First-principles data

DFT-PBEsol predicts that rhombohedral Mn1 Ni1 S1 Se1 in R3m, no. 160 has a magnetization M of 0.00 μ_B/atom.
DFT-PBE gives Na4PNF2 in P3m1 (at 9 GPa) an average DOS within approximately ±0.2 eV of the Fermi level of 0.148 states/eV per atom.
DFT-r2SCAN gives orthorhombic Nb3 O8 V1 in Cmmm, no. 65 an average DOS within approximately ±0.4 eV of the Fermi level of 0.285 states/eV per atom, a spin polarization near EF of 61.26 % and a max. atomic spin moment ms of 2.196 μB.
GW (G₀W₀@PBE) predicts that alpha-germanium monosulfide (biaxial ε∥ = +3%, (100) plane) has a theoretical energy gap of 1.78 eV. Measurements on unstrained GeS (Pnma) find a band gap of 1.65 eV.
DFT-PBE predicts that monoclinic Hf2 Li6 O7 in C2/c, no. 15 (under uniaxial strain of +1.2% in the [100] direction) has a length of lattice vector a of 10.55 Å, a b-axis length of 5.961 Å, a unit-cell parameter c of 10.16 Å, a density of 5.396 g/cm3, an average distance from each atom to its closest neighbor of 2.009 Å and a shortest Hf–X distance (X in the first shell) of 2.033 Å. Experiment gives Hf2 Li6 O7 (C2/c) a = 10.416, b = 5.968, c = 10.159 Å (powder X-ray diffraction, on the paper's own axes).
rigid-ion Morse (force field) gives tetragonal Ca2 O6 Si1 Ti1 in P4/mmm, no. 123 a G_Hill of 108.0 GPa, a Young's modulus (Voigt–Reuss–Hill average) of 275.2 GPa, an elastic constant C11 of 387.8 GPa, an elastic constant C12 of 74.32 GPa, an elastic constant C13 of 154.0 GPa and an elastic constant C33 of 291.0 GPa. As measured, Ca2 O6 Si1 Ti1 (Fm-3m) has a shear modulus of 109 GPa (ultrasonic interferometry).
PET-MAD-S 1.6+D3(BJ) (machine-learned potential) predicts that orthorhombic lanthanum tantalate (biaxial ε∥ = +1%, (001) plane) has a volume per atom of 13.6 Å3/atom. When unstrained LaTaO4 (Cmc21) is measured, the volume is 13.63 Å³/atom (diffraction).
r2SCAN+rVV10 gives rhombohedral C3 Ge2 Si4 Zr1 in R3m, no. 160 a volume per atom of 14.1 Å3/atom.
DFT-PBE gives a sheet of GeBiSbTe4 (+0.75% uniaxial strain along a shortest lattice vector) an average distance from each atom to its closest neighbor of 3.023 Å, a thickness excluding van der Waals radii of 10.93 Å, a shortest Bi–X distance (X in the first shell) of 3.058 Å, a maximum first-shell Bi–neighbour separation r_max of 3.286 Å and an in-plane transverse strain of -0.172 %.
rigid-ion Morse (force field) predicts that orthorhombic Al1 Li1 O6 Ti2 in Pmm2, no. 25 (at 6 GPa) (remark: doubtful: it relaxed to a cell whose proportions differ from the given one's by over 8%) has a volume per atom of 10.3 Å3/atom.
DFT-PBEsol predicts that rhombohedral LiGaS2 (lithium thiogallate) in R3m, no. 160 has an orientationally averaged effective hole mass (harmonic average) of 0.740 m₀.
DFT-PBE gives monoclinic S1 Se2 Sn6 Te3 in C2, no. 5 (remark: doubtful) a b-axis length of 13.43 Å.
DFT (LDA) predicts that Al2PAs in P-4m2 has a ΘD (elastic) of 449.9 K.
WC gives tetragonal O6 Sr2 Ti1 Zr1 in P4/mmm, no. 123 (at 1.5 GPa) (remark: doubtful) an orientationally averaged effective hole mass (harmonic average) of 1.262 m₀.
DFT-PBE gives cubic Ba4 O12 Sn3 Zr1 in Im-3m, no. 229 an E_f of -2.47 eV/atom.
PET-OMat-S (machine-learned potential) predicts that FeSi-type ruthenium monosilicide in P213, no. 198 (at 6 GPa) has a volume per atom of 12.9 Å3/atom.
DFT (LDA) predicts that tetragonal O4 Sb1 Sc1 in I41/amd, no. 141 has a theoretical energy gap of 2.19 eV.
DFT-PBEsol gives Mn5ZnO8 in F-43m an E_f of -1.63 eV/atom.
DFT-PBE predicts that orthorhombic O4 Ti1 Zr1 in Cmmm, no. 65 (remark: without LO-TO splitting) has a highest Γ-point phonon frequency of 761 1/cm. Measurements on O4 Ti1 Zr1 (alloy, Pbcn) find a highest zone-centre phonon of 799 cm⁻¹ (Raman spectroscopy).
DFT (LDA) predicts that 21R-SiC in R3m (+1.5% biaxial strain in the (11-20) plane, other dimensions held) has an orientationally averaged effective hole mass (harmonic average) of 0.669 m₀ and a ⟨σ∥⟩ (tension positive) of 8.421 GPa. Experimentally, unstrained SiC (6H, P63mc) has a hole mass of 1 m_e.
DFT-PBE gives rhombohedral Ag3 Br2 Cl2 Cu1 in R-3m, no. 166 a volume per atom of 22.0 Å3/atom.
AM05 gives monoclinic O5 Ta1 V1 in P21/m, no. 11 (shear strain of +6.75% between the [100] and [010] directions) (remark: doubtful) an orientationally averaged effective hole mass (harmonic average) of 2.483 m₀.
DFT-PBEsol gives orthorhombic Fe2 Ni2 Pd1 Pt3 in Pmm2, no. 25 (under uniaxial strain of -2.4% in the [001] direction) a length of lattice vector a of 3.763 Å, a b-axis length of 3.814 Å, a unit-cell parameter c of 7.271 Å, a density of 14.65 g/cm3, an average distance from each atom to its closest neighbor of 2.573 Å and a shortest Pd–X distance (X in the first shell) of 2.587 Å.
PBE+D2 predicts that CoNiAl in P3m1 has an average DOS within approximately ±0.2 eV of the Fermi level of 0.954 states/eV per atom, a Fermi velocity averaged over the Fermi surface of 2.304 10⁵ m/s, a spin polarization near EF of -41.69 % and a max. atomic spin moment ms of 1.417 μB.
DFT (LDA) gives orthorhombic WO2F2 (tungsten difluoride dioxide) in Pmc21, no. 26 (biaxial ε∥ = +2%, (100) plane) (remark: doubtful) an average electron effective mass of 0.83 m₀.
DFT-PBEsol predicts that cubic K2 Nb1 O6 Ta1 in Fm-3m, no. 225 has a density of 5.864 g/cm3, an average distance from each atom to its closest neighbor of 2.158 Å and a length of lattice vector a of 7.976 Å.
DFT-PBEsol gives zinc-blende SiGe (biaxial ε∥ = +1.6%, (110) plane) a total energy per atom referenced to zero strain of 5.991 meV atom⁻¹ and a ⟨σ∥⟩ (tension positive) of 2.867 GPa.
DFT-PBE predicts that monoclinic Al1 Ga1 Li2 O4 in C2/m, no. 12 (biaxial ε∥ = -1%, (001) plane) has a maximum first-shell Al–neighbour separation r_max of 1.950 Å and a strain component in the direction normal to (001) of 0.649 %.
DFT-PBEsol gives Pb3SiGe4 in P3m1 a length of lattice vector a of 4.317 Å, a unit-cell parameter c of 14.22 Å, a density of 6.803 g/cm3, an average distance from each atom to its closest neighbor of 2.569 Å, a shortest Ge–X distance (X in the first shell) of 2.444 Å and a maximum first-shell Ge–neighbour separation r_max of 2.689 Å.
MACE-MPA-0 (machine-learned potential) predicts that monoclinic Cu2 Sn1 Te3 in Cc, no. 9 has a volume per atom of 29.4 Å3/atom.
DFT-PBEsol predicts that monoclinic In6 Se7 in P21/m, no. 11 (biaxial ε∥ = -1.5%, (100) plane) has a maximum first-shell Se–neighbour separation r_max of 3.069 Å and a strain component in the direction normal to (100) of 1.303 %.
GLLB-SC gives monoclinic Al1 Ga3 O6 in Cm, no. 8 (at 4 GPa) a theoretical minimum direct band gap of 5.152 eV. In the lab, Al0.5Ga1.5O3 (alloy, monoclinic beta, C2/m) shows a band gap of 5.15 eV (film, XPS energy loss onset).